r2SCAN run on intermetallic Mg₂MnPt₃ (P4/mmm) finished: average volume per atom = 15.3 Å³/atom
r2SCAN run on LaEuY3N5 (R3m) finished: average volume per atom = 15.7 Å³/atom
LDA run on intermetallic Y₆CoBi₂ (P-62m) finished: average volume per atom = 25.8 Å³/atom
PBE run on sodium zirconium sulfide NaZr₄S₈ (P-3m1), NM calculation finished: average volume per atom = 25.7 Å³/atom
r2SCAN run on ScPtAl (Pnma) finished: average volume per atom = 17.5 Å³/atom
r2SCAN+U+rVV10 run on KF (Fm-3m) finished: average volume per atom = 18.4 Å³/atom [measured: volume 19.11 Å³/atom (diffraction)]
r2SCAN run on Lu₂C₂Te (C2/m) finished: average volume per atom = 18.4 Å³/atom
r2SCAN+rVV10 run on potassium zirconium tin sulfide K₂ZrSnS₄ (P2/c) finished: average volume per atom = 24.9 Å³/atom
r2SCAN+rVV10 run on H2O (I41/amd) finished: average volume per atom = 6.1 Å³/atom [measured: volume 6.20 Å³/atom (diffraction)]
r2SCAN+U run on Co3Al3Cr2O12 (P21) finished: average volume per atom = 9.5 Å³/atom
PBE run on half-Heusler TaCoSb finished: average volume per atom = 17.7 Å³/atom
r2SCAN run on Cs₂LiAsO₄ (Cmc2₁) finished: average volume per atom = 18.8 Å³/atom [measured: volume 18.69 Å³/atom (diffraction)]